BaCuScTe3 in No. 63
functional: r2SCAN
constant-volume temperature coefficient of the bandgap at room temperature: -0.06 meV/K
explicit (electron-phonon) part of the zero-point shift of Eg: -41 meV
fixed-lattice el-ph ΔEg(300 K) including ZPR: -50 meV

Y6WO12 in No. 148
functional: r2SCAN
slope of Eg(T) at room temperature from lattice expansion alone: 0.04 meV/K
thermal-expansion term of the zero-point band-gap renormalisation: 13 meV
lattice-expansion term of the band-gap renormalisation at room temperature: 21 meV

SrCa2O3 in P-3m1
functional: r2SCAN
constant-volume temperature coefficient of the bandgap at room temperature: -0.32 meV/K
explicit (electron-phonon) part of the zero-point shift of Eg: -368 meV
fixed-lattice el-ph ΔEg(300 K) including ZPR: -399 meV

Li6WN4 in P42/nmc
functional: r2SCAN
slope of Eg(T) at room temperature from lattice expansion alone: -0.14 meV/K
thermal-expansion term of the zero-point band-gap renormalisation: -50 meV
lattice-expansion term of the band-gap renormalisation at room temperature: -71 meV

AgInSnS4 in No. 74
functional: r2SCAN
constant-volume temperature coefficient of the bandgap at room temperature: -0.36 meV/K
explicit (electron-phonon) part of the zero-point shift of Eg: -94 meV
fixed-lattice el-ph ΔEg(300 K) including ZPR: -162 meV

RuSbS in P21/c
functional: r2SCAN
temperature coefficient of the band gap at room temperature: -0.43 meV/K
ΔEg(ZPR): -92 meV
vibrational correction to the energy gap at room temperature including zero-point motion: -170 meV
band gap shift ΔEg at room temperature relative to 0 K: -78 meV
average electronic dielectric constant: 18.30

CuPt2S4 in P2/m
functional: r2SCAN
temperature coefficient of the band gap at room temperature: -0.15 meV/K
ΔEg(ZPR): -39 meV
vibrational correction to the energy gap at room temperature including zero-point motion: -62 meV
band gap shift ΔEg at room temperature relative to 0 K: -23 meV
average electronic dielectric constant: 17.00

InAlO3 in No. 194
functional: r2SCAN
constant-volume temperature coefficient of the bandgap at room temperature: -0.57 meV/K
explicit (electron-phonon) part of the zero-point shift of Eg: -456 meV
fixed-lattice el-ph ΔEg(300 K) including ZPR: -533 meV

tetragonal BaWO4
functional: r2SCAN
constant-volume temperature coefficient of the bandgap at room temperature: -1.56 meV/K
explicit (electron-phonon) part of the zero-point shift of Eg: -658 meV
fixed-lattice el-ph ΔEg(300 K) including ZPR: -959 meV

BiRuS in P21/c
functional: r2SCAN
constant-volume temperature coefficient of the bandgap at room temperature: -0.22 meV/K
explicit (electron-phonon) part of the zero-point shift of Eg: -45 meV
fixed-lattice el-ph ΔEg(300 K) including ZPR: -85 meV

chalcopyrite MgSiP2 in No. 122
functional: r2SCAN
temperature coefficient of the band gap at room temperature: -0.32 meV/K
ΔEg(ZPR): -79 meV
vibrational correction to the energy gap at room temperature including zero-point motion: -139 meV
band gap shift ΔEg at room temperature relative to 0 K: -60 meV
average electronic dielectric constant: 7.70
measured: electronic permittivity 7.622 (single crystal, along c, ellipsometry)

chalcopyrite ZnSnP2
functional: r2SCAN
temperature coefficient of the band gap at room temperature: -0.37 meV/K
ΔEg(ZPR): -74 meV
vibrational correction to the energy gap at room temperature including zero-point motion: -147 meV
band gap shift ΔEg at room temperature relative to 0 K: -73 meV
average electronic dielectric constant: 10.50
measured: electronic permittivity 8.08 (chalcopyrite, 300 K)

BiMg2InO6 in No. 146
functional: r2SCAN
constant-volume temperature coefficient of the bandgap at room temperature: -0.60 meV/K
explicit (electron-phonon) part of the zero-point shift of Eg: -366 meV
fixed-lattice el-ph ΔEg(300 K) including ZPR: -459 meV

CdGeN2 in Pna21
functional: r2SCAN
temperature coefficient of the band gap at room temperature: -0.47 meV/K
ΔEg(ZPR): -229 meV
vibrational correction to the energy gap at room temperature including zero-point motion: -310 meV
band gap shift ΔEg at room temperature relative to 0 K: -81 meV
average electronic dielectric constant: 6.10

Mg2CdSeS2 in No. 36
functional: r2SCAN
temperature coefficient of the band gap at room temperature: -0.91 meV/K
ΔEg(ZPR): -175 meV
vibrational correction to the energy gap at room temperature including zero-point motion: -357 meV
band gap shift ΔEg at room temperature relative to 0 K: -182 meV
average electronic dielectric constant: 4.50

AgZn2AlS4 in No. 121
functional: r2SCAN
temperature coefficient of the band gap at room temperature: -0.48 meV/K
ΔEg(ZPR): -144 meV
vibrational correction to the energy gap at room temperature including zero-point motion: -223 meV
band gap shift ΔEg at room temperature relative to 0 K: -79 meV
average electronic dielectric constant: 5.40